DFT results

Hf2TiVN4 (space group P4mm) was studied in PET-OMat-S (machine-learned potential), where its second-order elastic constant C44 equals 95.51 GPa, its ν (Hill average) equals 0.270, its polycrystalline longitudinal elastic wave velocity vl equals 6.527 km/s, its polycrystalline transverse sound velocity equals 3.662 km/s and its elastic Debye temperature θD equals 551.1 K.

InB5N3Sb3 (space group C2) was studied in PBE+D3(BJ), where its average first-shell bond length around the In site equals 2.253 angstrom.

TaSi5Ge6 (space group Pmm2) was studied in PET-OMAD-S (machine-learned potential), where its lowest zone-center optical phonon frequency (negative if imaginary) equals 24.63 cm-1.

ordered Ga0.5Al0.5 (space group R-3m) was studied in GGA-PBE, where its density of states N(E) averaged over approximately EF ± 0.2 eV equals 0.418 states/eV per atom, its mean Fermi velocity ⟨vF⟩ equals 13.65 10⁵ m/s, its modulus of rigidity (Hill average) equals 11.12 GPa, its VRH-averaged elastic modulus E equals 31.44 GPa, its ν (Hill average) equals 0.414 and its polycrystalline longitudinal elastic wave velocity vl equals 4.051 km/s.

SnSi11 (space group P-4m2) was studied in GFN1-xTB (tight binding) (remark: doubtful: the gap is so narrow that the bands may be inverted), where its conduction-band effective mass equals 0.36 mₑ.

Zr3GeO8 (space group I-42m) ((001) in-plane biaxial strain of +1.6%, no out-of-plane cell relaxation) was studied in HSE06@PBE, where its calculated minimum direct band gap equals 5.948 eV.

Within PET-OMat-S (machine-learned potential), WHfSi2O8 (space group Imm2) ((001) in-plane biaxial strain of +1%) is found to have a strain energy per atom of 2.386 meV per atom and an average in-plane stress (tensile positive) of 3.637 GPa.

HfSnSi2O8 (space group I-4m2) (under uniaxial strain of -0.5% in the [001] direction) was studied in GGA-PBEsol, where its calculated electronic band gap equals 2.92 eV.

Within GW (G₀W₀@PBE), HfSnS4 (space group P3m1) (under +0.75% shear between [1-100] and [11-20]) is found to have a calculated minimum direct band gap of 2.607 eV.

PbTaTe3 (space group P63/mmc) was studied in GGA-PBEsol, where its density of states N(E) averaged over approximately EF ± 0.2 eV equals 0.585 states/eV per atom.

ordered Sc0.5Al0.5N (space group P4/mmm) was studied in HSE06 hybrid DFT, where its calculated electronic band gap equals 1.84 eV.

Experiment gives HfN (Fm-3m) a volume of 11.53 Å³/atom (diffraction). Within GGA-PBE, rock-salt hafnium nitride is found to have a volume of 11.7 Å3/atom.

W3VS4Te4 (space group P3m1) was studied in PBE+D3(BJ), where its density equals 8.492 g/cc, its ⟨dNN⟩ equals 2.504 angstrom, its lattice parameter a equals 3.320 angstrom, its c lattice constant equals 25.42 angstrom and its average V-site bond length (3 nearest neighbors) equals 2.337 angstrom.

MnFeSe2 (space group P-4m2) ((001) in-plane biaxial strain of -1.2%) was studied in GGA-PBE, where its density of states N(E) averaged over approximately EF ± 0.2 eV equals 0.680 states/eV per atom, its mean Fermi velocity ⟨vF⟩ equals 2.883 10⁵ m/s, its spin polarization around the Fermi energy equals 14.27 % and its maximum local spin moment equals 1.867 Bohr magnetons.

Within r2SCAN meta-GGA, YSc2In2N5 (space group I4/mmm) is found to have an E − E(I4mm ordering) of -7.716 meV per atom.

In experiments on Sn (Fd-3m), the volume is 34.19 Å³/atom (diffraction). Within PET-OMat-S (machine-learned potential), α-Sn (space group Fd-3m) is found to have a volume of 36.8 Å3/atom.